Simulation summary

Fe2Pt3PdNi2 (Pmm2) | PBEsol | cell volume per atom 13.1 Å³/atom
InScN2 (#166) | PBEsol | low-frequency dielectric constant 42.6
In2Ga2P3As (R3m), +2% uniaxial strain along [0001] | r²SCAN | calculated smallest valence-to-conduction band gap at the same k-point 0.465 eV
Zn3GeO4 (#160) | rVV10 | density 5.356 g/cm3 | avg. NN distance rNN 2.013 Å | unit-cell parameter a 3.399 Å | cell length c 30.93 Å | average of the 4 shortest interatomic distances from the Zn site 2.081 Å
Zr2PbSnO6 (#123) | PBE | incompressibility 157 GPa
Ga2MgN2F2 (#216) | PW91 (remark: doubtful: it includes the strain energy of another functional's geometry) | formation energy from the elements -1.34 eV/atom
VReSe2S2, sheet, +1% uniaxial strain in its plane, at right angles to a shortest lattice vector, other dimensions held | r²SCAN (remark: doubtful) | IP 5.52 eV
Ba2ScTaO6 (P4/mmm) | LDA | mh* (harmonic average over directions) 1.605 m_e
AlGa2TiP4 (#6) | PBE | cell volume per atom 21.4 Å³/atom
La2YScO6 (P3m1) | PBE (remark: doubtful) | CBM effective mass 1.68 m_e
GeTiN2 (R-3m), at 15 GPa | PBEsol | cell volume per atom 9.1 Å³/atom
calcium titanium oxide (#160) | PBE | cell volume per atom 12.0 Å³/atom; vs experimental value: CaTiO3 (Pnma): volume = 11.17 Å³/atom (diffraction)
ZrHf2SiS8 (#8) | HSE06@PBE | calculated smallest valence-to-conduction band gap at the same k-point 1.964 eV
MoW2S4Se2 (#156) | PBE+D3(BJ) | calculated smallest valence-to-conduction band gap at the same k-point 1.398 eV
Sn2RbCsI6 (#123) | PET-OMat-S (machine-learned potential) | minimum optical phonon frequency ω_min at the Γ point (imaginary modes negative) -25.58 cm-1
FeMnAs (#189), biaxially strained by -1% in the (0001) plane | PBEsol | magnetic moment per atom 1.38 μ_B/atom
Ga2CO (P3m1) | TPSS | density of electronic states g(E) within roughly 0.2 eV on either side of the Fermi level 0.130 states/eV per atom
CoPd3B4 (#6) | PBEsol | density of electronic states g(E) within roughly 0.2 eV on either side of the Fermi level 0.425 states/eV per atom
PbSiAs2 (#160) | LDA | formation energy from the elements 0.12 eV/atom
HZO (#115) | PBE | cell volume per atom 11.4 Å³/atom
W2TeO9 (#65) | HSE06@PBE | calculated smallest valence-to-conduction band gap at the same k-point 3.096 eV
germanium monoselenide, ultrathin sheet | HSE06 (remark: doubtful) | IP 6.09 eV
GeSi5C6 (#156), -1.5% [11-20] uniaxial strain | PBEsol | CBM effective mass 0.46 m_e
SnZnCu2S3Se (#1), uniaxial strain ∥ [010]: +3.6%, transverse dimensions constant | PET-MAD-S 1.6 (machine-learned potential) | energy relative to the unstrained structure 7.306 meV atom⁻¹ | stress along the uniaxial loading direction (positive for tension) 3.104 GPa